First-principles data

DFT (r2SCAN) predicts that TiMoRu3Co3 (P4mm, no. 99) has an average volume per atom of 12.7 Å3/atom.
optB86b-vdW gives YScIn2N4 (P4/mmm, no. 123) (biaxial ε∥ = +3.6%, (001) plane) (remark: doubtful) a lowest optical phonon frequency at Γ (imaginary shown as negative) of -171.7 cm^-1.
hybrid DFT (HSE06) predicts that InAl2P2As (P3m1, no. 156) (biaxial ε∥ = +4.5%, (10-10) plane) has a calculated energy gap of 1.04 eV.
PET-OMAD-S (machine-learned potential) predicts that MgZnS2 (I-42d) has a mean κ_lat (T = 300 K) of 12.91 W m-1 K-1, an in-plane (⊥ c) lattice thermal conductivity at room temperature of 12.97 W m-1 K-1, a κL along the c axis at room temperature of 12.80 W m-1 K-1 and a mean κ_lat of the monoisotopic crystal at room temperature of 13.27 W m-1 K-1.
PET-OMAD-S (machine-learned potential) predicts that BaTiNb2O8 (P-3m1, no. 164) has a compression modulus of 70 GPa.
r2SCAN+D4 gives InAl3P2Bi2 (Amm2) (remark: doubtful: it includes the strain energy of another functional's geometry) an E_form of -0.18 eV/atom.
DFT (r2SCAN) gives Ca4SeTe3 (Cmmm) (-1.5% uniaxial strain along [010]) an average volume per atom of 30.5 Å3/atom.
mBEEF predicts that NaYSeTe (R3m, no. 160) (keeping the NaBiSeTe lattice) has a calculated energy gap of 1.99 eV.
RPA@r2SCAN predicts that AuSiAs (R3m, no. 160) has an E_form of -0.05 eV/atom.
SCAN0 predicts that Sr2AlAsO6 (Fm-3m, no. 225) has a calculated energy gap of 4.77 eV.
When unstrained GeTe (R3m) is measured, the optical gap is 0.8 eV (crystalline, approximate absorption edge, probably Burstein-shifted above the true gap). hybrid DFT (HSE06) gives rhombohedral germanium telluride (applied [11-20]–[1-100] shear of +1.8%) a calculated energy gap of 0.60 eV.
PBEsol+DMFT gives MnPtNi2 (P4/mmm) a max. long-lived d moment (PM state) of 3.672 μ_B and a largest equal-time local magnetic moment of any d shell of 3.815 μ_B.
DFT (r2SCAN) gives Ba3MoO6 (C2/m, no. 12) (biaxial ε∥ = +0.75%, (001) plane) a lowest optical phonon frequency at Γ (imaginary shown as negative) of 60.48 cm^-1, a mean clamped-ion dielectric constant of 4.460 and a mean long-wavelength refractive index of 2.112.
DFT (LDA) predicts that Sr2HfS4 (I4/mmm) has an average volume per atom of 24.4 Å3/atom.
MACE-MPA-0 (machine-learned potential) gives InGa6N4Sb3 (Cm, no. 8) an E_form of -0.02 eV/atom.
DFT (r2SCAN) gives IrCo7 (Fm-3m, no. 225) (keeping the IrRh7 lattice) (remark: without LO-TO splitting) an ω_max(Γ) of 178 cm^-1.
PBEsol+DMFT predicts that NaYRuH6 (F-43m, no. 216) has a max. long-lived d moment (PM state) of 0.019 μ_B and a largest equal-time local magnetic moment of any d shell of 1.278 μ_B.
HSEsol gives CsCl-type titanium aluminide a DOS within ~0.2 eV of EF of 0.562 states/eV per atom and an avg. Fermi velocity vF of 5.111 10⁵ m/s.
DFT (r2SCAN) gives SrO2 (Cmcm) a lowest optical phonon frequency at Γ (imaginary shown as negative) of 94.40 cm^-1, a mean clamped-ion dielectric constant of 2.664 and a mean long-wavelength refractive index of 1.632.
AM05 gives NaHgBiBr3Cl3 (P1, no. 1) a calculated direct gap Eg,dir of 3.038 eV.
DFT (r2SCAN) gives full-Heusler Co2FeAl (-0.75% axial strain in the [111] direction) a lowest optical phonon frequency at Γ (imaginary shown as negative) of 255.1 cm^-1.
DFT (r2SCAN) gives MnGe4S2Se3 (R3m, no. 160) (remark: not the ground state) a net magnetic moment μ of 0.50 μB/atom.
r2SCAN+D3(BJ) gives NaAgGe2H6 (Pm, no. 6) an electron band mass of 0.47 mₑ.
hybrid DFT (HSE06) gives In3PAsSb (C222_1, no. 20) an electron band mass of 0.03 mₑ.
v2-sregTM gives TaNi2Al (Fm-3m, no. 225) (biaxial ε∥ = +0.5%, (001) plane) a DOS within ~0.2 eV of EF of 0.573 states/eV per atom and an avg. Fermi velocity vF of 3.620 10⁵ m/s.
vdW-DF3-opt2 gives CsRbH2I4 (I422, no. 97) an isotropic shear modulus μ (Hill approximation) of 4.30 GPa, a Young's modulus (Voigt–Reuss–Hill average) of 11.39 GPa, a second-order elastic constant C11 of 19.41 GPa, a second-order elastic constant C12 of 11.00 GPa and a second-order elastic constant C13 of 7.55 GPa.
DFT (r2SCAN) predicts that CaNiGeH (P4/nmm, no. 129) has an E_form of -0.57 eV/atom.
r2SCAN+D3(BJ)-ATM predicts that InSeO3F (P2_1/m, no. 11) has a mh* (harmonic average over directions) of 1.477 mₑ.
When ZnTe (P63mc) is measured, the band gap is 2.3 eV (nanostructure, micro-photoluminescence of single nanowires at room temperature). GW (G₀W₀@r2SCAN) predicts that wurtzite ZnTe (P63mc) (+2.4% biaxial strain in the (0001) plane) has a calculated direct gap Eg,dir of 2.254 eV.
r2SCAN+rVV10 gives NbZr2Zn3 (P4/mmm) a DOS within ~0.2 eV of EF of 0.557 states/eV per atom.
DFT-PBEsol predicts that In2Al2P3As (R3m, no. 160) (-1% axial strain in the [0001] direction) has a calculated energy gap of 0.94 eV.
hybrid DFT (HSE06) gives Na2LiTlI4 (Cmmm, no. 65) a calculated direct gap Eg,dir of 4.063 eV.